DFT results

crystal & space group & system & method & remark & volume [Å³/atom] & experimental value \\
\hline
orthorhombic palladium monogermanide & - & - & DFT-PBEsol & - & 16 & volume 15.75 Å³/atom (diffraction) \\
Cd$_{3}$MgSe$_{2}$S$_{2}$ & Cmm2 & m/n superlattice, m = 1, n = 1 & MACE-MPA-0 (machine-learned potential) & - & 27 & - \\
Mg2Zn2SSe2Te & P-421m & 2 + 2 superlattice & DFT-PBE & - & 26 & - \\
PdPtSi$_{2}$ & P2$_{1}$/m & - & DFT-PBE & - & 15 & - \\
Ti$_{2}$Ta$_{3}$Hf$_{3}$ & Pmmm & m/n superlattice, m = 1, n = 1 & MACE-MPA-0 (machine-learned potential) & doubtful: it relaxed to a cell whose proportions differ from the given one's by over 8% & 19 & - \\
W$_{2}$Mo$_{2}$S$_{4}$Se$_{3}$Te & Pm & m/n superlattice, m = 1, n = 1 & r2SCAN+D3(BJ) & - & 20 & - \\
LiNaSb$_{2}$Se$_{4}$ & Pmm2 & m/n superlattice, m = 3, n = 3 & DFT (r2SCAN) & - & 25 & - \\
SnCsClBr$_{2}$ & Pmmm & - & SevenNet-l3i5 (machine-learned potential) & - & 38 & - \\